Simulation summary

[LDA] ordered Ge0.25Si0.75 (space group P3m1, trigonal): volume = 20.3 Å3/atom
[r2SCAN] Al5GaN6 (space group P4/mmm, tetragonal): volume = 8.4 Å3/atom
[PET-MAD-S 1.6 (machine-learned potential)] Ba3SrNb2O9 (space group P-3m1), -1% uniaxial strain along [0001]: volume = 15.6 Å3/atom; vs measured: unstrained Ba3SrNb2O9 (P63/mmc): volume 16.33 Å³/atom (diffraction)
[PBEsol] ZrTa4C5 (space group C2/m, monoclinic): volume = 11.2 Å3/atom
[MACE-MPA-0 (machine-learned potential)] TiYTa2O8 (space group C2, monoclinic): volume = 12.0 Å3/atom
[PBE] α-pentatantalum trisilicide, -3% (110) biaxial strain: volume = 15.4 Å3/atom; vs measured: unstrained Ta5Si3 (I4/mcm): volume 15.44 Å³/atom (diffraction)
[PET-MAD-S 1.6 (machine-learned potential)] Ga3NSb2 (space group P3m1, trigonal): volume = 22.9 Å3/atom
[LDA] ordered Ga0.5Al0.5N (space group R-3m, rhombohedral), under 6 GPa: volume = 8.5 Å3/atom
[optB88-vdW] C15 ZrZn2 (space group Fd-3m), at 2.5 GPa: volume = 16.1 Å3/atom; vs measured: ZrZn2 (Fd-3m) at ambient pressure: volume 16.86 Å³/atom (diffraction)
[PBEsol] ordered In0.5Al0.25Ga0.25As (space group Pm, monoclinic), uniaxial strain ∥ [100]: +1%: volume = 25.4 Å3/atom
[PBEsol] Ba3C (space group P63/mcm): volume = 44.1 Å3/atom
[GFN1-xTB (tight binding)] Ti4CN3 (space group C2/m, monoclinic), uniaxial strain ∥ [100]: +0.8%: volume = 9.4 Å3/atom
[PBEsol] SnGe3Si12 (space group Cm), +1.6% biaxial strain in the (100) plane: volume = 21.7 Å3/atom
[MACE-MPA-0 (machine-learned potential)] BaPSe3 (space group P21/c, monoclinic): volume = 30.6 Å3/atom; vs measured: volume 28.68 Å³/atom (diffraction)
[PET-OMat-S (machine-learned potential)] cubic perovskite PbVO3: volume = 12.2 Å3/atom; vs measured: PbVO3 (P4mm): volume 13.53 Å³/atom (300 K, diffraction)
[PBE] Ge3S2Se (space group P-3m1, trigonal): volume = 20.8 Å3/atom